formula  space group  theory  cell volume per atom [Å³ per atom]  measured
Co2PBr  P-6m2, no. 187  PBEsol  13.7  -
MoHfGaAlO8  Cm, no. 8  r2SCAN  12.2  -
ordered Ba0.5Sr0.5HfO3  Cmmm, no. 65  vdW-DF-cx  14.2  -
PtS  P42/mmc  revTPSS  18.6  volume = 18.36 Å³/atom (diffraction)
ordered Ba0.5Sr0.25Ca0.25ZrO3  I4/mmm, no. 139  PBEsol  14.3  -
Hf3ScN4  Pm-3m  PBEsol  11.3  -
HfTiO4  I-4m2  LDA  12.3  -
ordered InP0.5As0.5  P3m1, no. 156  GFN1-xTB (tight binding)  27.2  -